DFT results

[r2SCAN meta-GGA] SrAg4Sb2 (R-3m): density of states within about 0.4 eV of the Fermi level = 0.134 states/eV per atom
[r2SCAN meta-GGA] hexagonal CdTe, neutral Te_i defect, calculated in a cell of 36 atoms: computed widest gap near the Fermi level = 0.833 eV, computed gap between filled and empty levels = 0.833 eV [experiment: CdTe (P63mc): band gap 1.47 eV (film, UV-Vis absorption)]
[GGA-PBEsol] cubic GeTe (Fm-3m): volume = 25.6 Å³ per atom [experiment: volume 26.81 Å³/atom (diffraction)]
[GGA-PBE] PdPtSi2 (Pmc21, No. 26), (010) surface plane, d_slab = 12.1 Å: mean distance to the nearest neighbour = 2.417 Å, distance between the film's outermost nuclei = 10.93 Å, shortest distance between two atoms = 2.380 Å
[GGA-PBEsol] rock-salt SnSe: computed gap between filled and empty levels = 0.123 eV
[WC] NiB (Cmcm, No. 63): density of states within about 0.4 eV of the Fermi level = 0.332 states/eV per atom
[DFT-LDA] CuZrSiP (P4/nmm, No. 129), (100) surface plane, d_slab = 7.1 Å: work function = 4.77 eV
[GGA-PBE] InCuAu (Cmcm, No. 63), (001) surface plane, d_slab = 4.5 Å: work function = 4.41 eV
[DFT-LDA] GaTi2Si, (010)-oriented film, thickness t ≈ 10 Å (ordered-cell indices), Ge substitution at the outermost Ga sites (remark: doubtful): work function = 4.10 eV
[PET-OMAD-S (machine-learned potential)] TiHfSe4, Sb_Hf defect in a sheet, 1/6 substitution: substitution energy = 3.65 eV
[GGA-PBE] Co (Fm-3m, No. 225), (110) surface plane, d_slab = 7.5 Å: net moment = 1.69 μB per atom
[DFT-LDA] GaIn3Se3S (P3m1, No. 156), neutral In_Se defect (site 3 of 3), calculated in a cell of 32 atoms (remark: doubtful): net spin moment of the cell = 0.017 μB, largest spin moment on one atom = 0.001 μB
[GGA-PBEsol] ZnCd4S2Se3 (Imm2, No. 44), (100) surface plane, d_slab = 4.2 Å: electron affinity = 3.77 eV
[GGA-PBE] ZnCd2S3 (Imm2, No. 44), neutral Cd_Zn defect, 30-atom cell, μ_i = μ_i(pure element): defect formation energy = 0.33 eV
[GGA-PBEsol] NiAs-type AlAs (P63/mmc): lattice constant a = 3.743 Å, lattice constant c = 5.954 Å, density = 4.684 g/cm³, mean distance to the nearest neighbour = 2.624 Å, shortest distance between two atoms = 2.624 Å [experiment: AlAs (zincblende, F-43m): density 3.7 g/cm³ (298 K)]
[DFT-LDA] CuAu (Pmmn, No. 59), (100) surface plane, d_slab = 5.6 Å: density of states within about 0.2 eV of the Fermi level = 0.279 states/eV per atom
[HSE06@PBE] SiO2 (Pna21, No. 33), (010) surface plane, d_slab = 10.6 Å: electron affinity = 3.77 eV [experiment: SiO2 (amorphous): electron affinity 0.9 eV (298 K)]
[r2SCAN meta-GGA] NaCl-type SrSe, S_Se defect, 1/16 substitution: lattice constant a = 6.263 Å, mean distance from the doped site to its 6 nearest neighbours = 3.085 Å, change in volume per atom = -0.739 %
[PBE+D3(BJ)] Zn2GeP2Cl2 (C2), sheet, 2 layers: mean distance to the nearest neighbour = 2.288 Å, height between the outermost atoms = 8.489 Å, mean spacing of the layers = 5.406 Å
[GGA-PBEsol] MnCoSi (Pnma), (001) surface, 6.8 Å film: work function = 4.38 eV
[DFT-LDA] ZnMg2O3 (P-3m1, No. 164), Al_Zn defect, Al doping level: 12.5%: lattice constant a = 2.964 Å, lattice constant c = 14.50 Å, mean distance from the doped site to its 6 nearest neighbours = 1.955 Å, change in volume per atom = 0.641 %
[rSCAN] PtPBr (P3m1, No. 156), freestanding sheet, 2-layer (remark: doubtful): ionization potential = 5.48 eV
[MACE-MPA-0 (machine-learned potential)] Mo3WC4 (Imm2, No. 44) (remark: without LO-TO splitting): top optical phonon = 621 cm⁻¹
[GGA-PBEsol] Mn2MoSi (Fm-3m, No. 225), neutral Va_Si defect, calculated in a cell of 32 atoms (remark: doubtful: the average over energy may be far from the value at the Fermi level itself, and can even change the other way): spin polarisation near the Fermi level = -27.89 %